Calculated properties

tetragonal AgSn2 intermetallic [I4/mmm] by GGA-PBE → near-Fermi-level density of states (DOS, window half-width ≈ 0.2 eV) 0.404 states/eV per atom, Fermi-surface average of v_F 9.555 10⁵ m/s
TiPtS2Se2 [P3m1], on the lattice of SnPtS2Se2 by PBE+D3(BJ) (remark: doubtful) → near-Fermi-level density of states (DOS, window half-width ≈ 0.2 eV) 0.330 states/eV per atom
FeAl [Pm-3m], +2% biaxial strain in the (110) plane by r²SCAN → near-Fermi-level density of states (DOS, window half-width ≈ 0.2 eV) 0.952 states/eV per atom, Fermi-surface average of v_F 3.614 10⁵ m/s, spin polarization around the Fermi energy -60.76 %, largest atomic spin magnetic moment 2.088 Bohr magnetons [observed: unstrained FeAl (Pm-3m): ordered moment = 0 μB (for Fe)]
cubic CeMg intermetallic [Pm-3m], +0.8% axial strain in the [001] direction by PW91 (remark: doubtful) → near-Fermi-level density of states (DOS, window half-width ≈ 0.2 eV) 3.446 states/eV per atom
rhombohedral PbSb2Si [R3m] by PW91 → near-Fermi-level density of states (DOS, window half-width ≈ 0.2 eV) 0.413 states/eV per atom, Fermi-surface average of v_F 6.383 10⁵ m/s
tetragonal strontium nickel germanide SrNi2Ge2 [I4/mmm] by rSCAN → near-Fermi-level density of states (DOS, window half-width ≈ 0.2 eV) 0.595 states/eV per atom
monoclinic AlO6RuSb2 [C2/m], P = 12 GPa by RPBE → near-Fermi-level density of states (DOS, window half-width ≈ 0.2 eV) 0.320 states/eV per atom, spin polarization around the Fermi energy -19.52 %
rock salt indium monotelluride, P = 2 GPa by WC → near-Fermi-level density of states (DOS, window half-width ≈ 0.2 eV) 0.458 states/eV per atom, Fermi-surface average of v_F 10.17 10⁵ m/s
tetragonal In3La intermetallic [P4/mmm], in the Li3La lattice by r²SCAN (remark: doubtful) → near-Fermi-level density of states (DOS, window half-width ≈ 0.2 eV) 0.647 states/eV per atom, Fermi-surface average of v_F 5.509 10⁵ m/s
orthorhombic tin lead silicide Sn2PbSi [Pmm2] by r²SCAN → near-Fermi-level density of states (DOS, window half-width ≈ 0.2 eV) 0.087 states/eV per atom
cubic CeZrNi4 intermetallic [F-43m], -3% biaxial strain parallel to (001), zero out-of-plane strain by GGA-PBEsol → near-Fermi-level density of states (DOS, window half-width ≈ 0.2 eV) 1.390 states/eV per atom, mean in-plane stress (negative in compression) -12.11 GPa
cubic Ir3Al intermetallic [Pm-3m], in the Ir3In lattice by DFT-LDA → near-Fermi-level density of states (DOS, window half-width ≈ 0.2 eV) 1.171 states/eV per atom, Fermi-surface average of v_F 3.021 10⁵ m/s
orthorhombic MnCo7 intermetallic [Cmm2], +3% axial strain in the [100] direction by GGA-PBE → near-Fermi-level density of states (DOS, window half-width ≈ 0.2 eV) 1.256 states/eV per atom, spin polarization around the Fermi energy -30.61 %, largest atomic spin magnetic moment 2.669 Bohr magnetons, strain energy 5.474 meV atom⁻¹, uniaxial stress (tension positive) 4.179 GPa
cubic Ni3Fe intermetallic [Fm-3m] by r²SCAN (remark: doubtful) → near-Fermi-level density of states (DOS, window half-width ≈ 0.2 eV) 1.012 states/eV per atom, spin polarization around the Fermi energy -68.62 %
hexagonal hafnium molybdenum nitride HfMoN2 [P-6m2], (11-20) biaxial strain, ε = +0.5% by r2SCAN+rVV10 → near-Fermi-level density of states (DOS, window half-width ≈ 0.2 eV) 0.559 states/eV per atom
orthorhombic zirconium vanadium silicide ZrVSi2 [Pmc2_1] by GGA-PBE → near-Fermi-level density of states (DOS, window half-width ≈ 0.2 eV) 0.669 states/eV per atom